- (001)-oriented Ge2Si3 surface (C2/m), 10.7 Å film, hydrogen-capped: r2SCAN computed smallest valence-to-conduction band gap at the same k-point 1.517 eV
- Sb2SeTe2 (R3m), 2D sheet, 2 layers: HSE06@PBE computed smallest valence-to-conduction band gap at the same k-point 0.637 eV [measured: bulk Sb2SeTe2 (R-3m): band gap 0.34 eV (296 K, optical transmission)]
- lonsdaleite (C) (P63/mmc), (10-10) surface, 13.1 Å film, hydrogen-capped: r2SCAN computed smallest valence-to-conduction band gap at the same k-point 2.437 eV [measured: bulk C (diamond, Fd-3m): smallest direct gap 7.02 eV (single crystal, 295 K, type IIb, optical)]
- NbOBrI (C2): HSE06@PBE computed smallest valence-to-conduction band gap at the same k-point 1.806 eV
- (100)-oriented MgZnF4 surface (P-421m), 4.7 Å film: PBE computed smallest valence-to-conduction band gap at the same k-point 4.723 eV
- (11-20)-oriented Pb2SnSe3 surface (P-3m1), 8.5 Å film: HSE06 computed smallest valence-to-conduction band gap at the same k-point 1.388 eV [measured: Pb2SnSe3 (alloy, Fm-3m): band gap 0.1 eV (film, doped, 2 K, infrared Landau-level magneto-spectroscopy)]
- Ga4TeSe3 (Cm), sheet, 2 layers: PBE0@PBE computed smallest valence-to-conduction band gap at the same k-point 2.693 eV
- Mg2SnO4 (Pbam): PBEsol+D3 computed smallest valence-to-conduction band gap at the same k-point 2.542 eV